Computed values

Calculations on Pb2NaO4 (space group Fd-3m) with r²SCAN yield a mean atomic volume of 16.3 Å³/atom. Experimentally, Os2La (Fd-3m) has a volume of 19.29 Å³/atom (diffraction). With r²SCAN, we obtain for cubic Laves phase Os2La a mean atomic volume of 19.2 Å³/atom. Calculations on BaBeF4 (space group F-43m) with HSE06 yield a calculated band gap of 8.01 eV. Calculations on CoMnAs (space group Pnma) with r²SCAN yield a density ρ of 7.87 g/cm3, a decomposition energy ΔEd (compound minus competing phases) of 37 meV/atom, a cohesive energy of 3.90 eV atom⁻¹ and an electronic DOS g(EF) of 0.26 per eV per atom. With r²SCAN, we obtain for Bi3PtRhTe (space group P2_1) a density ρ of 11.79 g/cm3, a decomposition energy ΔEd (compound minus competing phases) of 35 meV/atom, a cohesive energy of 3.69 eV atom⁻¹ and an electronic DOS g(EF) of 0.205 per eV per atom. With r²SCAN, we obtain for Os2Ca2Si2B (space group I4/mmm) a mean atomic volume of 18.0 Å³/atom. Calculations on BeSrSi2N4 (space group P-62c) with r²SCAN yield a density ρ of 3.60 g/cm3, a decomposition energy ΔEd (compound minus competing phases) of -49 meV/atom and a cohesive energy of 5.70 eV atom⁻¹. With r²SCAN, we obtain for ZrCuTlS3 (space group Cmcm) (no spin) a K0 of 47 GPa.